YCoGa2 [Cmcm] by MACE-MPA-0 (machine-learned potential) -> bulk modulus 86 GPa
LaAuSn [P63mc, no. 186], (0001)-plane biaxial strain: -1% by DFT (r2SCAN) -> lowest optical phonon at the zone centre (negative if imaginary) 51.05 cm⁻¹
ordered In1.5Al0.5O3 [R-3, no. 148] by DFT (PBEsol) -> volume 11.9 Å³ per atom
AgSr2Br5 [C2/c, no. 15] by DFT (LDA) (remark: doubtful: it includes the strain energy of another functional's geometry) -> formation energy -2.06 eV per atom
wurtz-stannite AgCd2GaSe4 by DFT (PBEsol) -> formation energy -0.49 eV per atom
D022 Mn3Ge by DFT (r2SCAN) (remark: not the ground state) -> mean Fermi velocity 3.517 10⁵ m/s, spin polarisation near the Fermi level -38.25 %, largest spin moment on one atom 2.812 μB [experiment: ordered moment 3.4 μB (D0_22, for Mn, 298 K, composition Mn3.4Ge, site I)]
MgMnNi2C [P4/mmm, no. 123] by DFT (PBEsol) (remark: not the ground state) -> density of states within about 0.2 eV of the Fermi level 0.551 states/eV per atom, spin polarisation near the Fermi level -18.16 %, shear modulus (Hill average) 94.44 GPa, Young's modulus (Hill average) 242.3 GPa, elastic constant C11 343.7 GPa, elastic constant C12 110.2 GPa
CoPdNi2N [P4/mmm, no. 123] by DFT (LDA) -> volume 10.2 Å³ per atom
CaSnS2 [P4/nmm, no. 129] by TASK -> theoretical smallest direct gap 0.936 eV
YTlGeI6 [P312, no. 149] by DFT (LDA) -> bulk modulus 21 GPa
Sn4ZnPbS2Te4 [Cm, no. 8] by DFT (r2SCAN) -> mean electron effective mass 0.32 electron masses
MnCo3Se4 [P-43m] by MACE-MPA-0 (machine-learned potential) -> shear modulus (Hill average) 20.75 GPa, Young's modulus (Hill average) 53.55 GPa, elastic constant C11 73.10 GPa, elastic constant C12 27.35 GPa, elastic constant C44 19.44 GPa, Poisson's ratio (Hill average) 0.290
InAlPSb [R3m, no. 160] by r2SCAN+SOC (remark: doubtful: it includes the strain energy of another functional's geometry) -> formation energy -0.29 eV per atom
Sr4AuGa [P4/mmm, no. 123] by LDA (VWN) -> theoretical band gap 0.00 eV
AgTlI2 [I4/mcm, no. 140] by optPBE-vdW -> theoretical band gap 1.69 eV
Ta3Ti3CN2 [P3m1, no. 156] by DFT (r2SCAN) -> density of states within about 0.2 eV of the Fermi level 0.455 states/eV per atom
RbKLi2Se2 [P4mm, no. 99] by DFT (r2SCAN) -> lowest optical phonon at the zone centre (negative if imaginary) 77.38 cm⁻¹, mean electronic relative permittivity 3.731, long-wavelength refractive index (mean over directions) 1.932, birefringence (extraordinary less ordinary index) -0.043
ordered Sn0.5Ge0.5 [P63mc, no. 186], uniaxial [0001] strain of -0.5% by HSEsol -> theoretical band gap 0.00 eV
FrNbN2 [Fd-3m, no. 227] by LDA+SOC -> theoretical band gap 1.71 eV
PbZn3Se2Te2 [Amm2, no. 38] by hybrid DFT (HSE06) -> theoretical smallest direct gap 2.073 eV
NiCu3Ag2 [P-3m1] by vdW-DF-cx -> lowest optical phonon at the zone centre (negative if imaginary) 46.76 cm⁻¹
TiVTa6 [P4/mmm] by DFT (r2SCAN) -> theoretical band gap 0.00 eV
KNaHfF6 [P312, no. 149] by DFT (PBEsol) (remark: doubtful: two programs disagree under PBEsol) -> formation energy -3.40 eV per atom
chalcopyrite copper indium diselenide [I-42d, no. 122] by DFT (LDA) -> lowest optical phonon at the zone centre (negative if imaginary) 57.99 cm⁻¹
Al2O3 [R3m], +2.4% biaxial strain in the (10-10) plane by hybrid DFT (HSE06) -> theoretical band gap 5.85 eV [experiment: unstrained Al2O3 (R-3c): band gap 8.8 eV]
ScBiS2 [C2/c, no. 15] by DFT (LDA) -> formation energy -1.41 eV per atom
LiTlGeF6 [P312, no. 149] by DFT (PBEsol) -> elastic Debye temperature 217.2 K
AgCuZnAl [P4mm, no. 99] by DFT (PBEsol) -> volume 14.0 Å³ per atom
RuAl2 [P4/mmm] by DFT (PBEsol) -> theoretical band gap 0.00 eV [experiment: RuAl2 (Fddd): band gap 0.3 eV (polycrystal, 95% dense, Arrhenius fit of resistivity above 500 K)]
Zn2Si [Fm-3m, no. 225], (001)-plane biaxial strain: +1% by DFT (r2SCAN) -> density of states within about 0.2 eV of the Fermi level 0.192 states/eV per atom, mean Fermi velocity 10.14 10⁵ m/s, energy relative to the unstrained cell 0.916 meV/atom, mean in-plane stress, positive in tension 0.922 GPa
Ba2SnF8 [C2/m] by DFT (r2SCAN) -> mean electron effective mass 0.75 electron masses
γ-TaNO by hybrid DFT (HSE06) -> volume 13.4 Å³ per atom [experiment: volume 13.51 Å³/atom (diffraction)]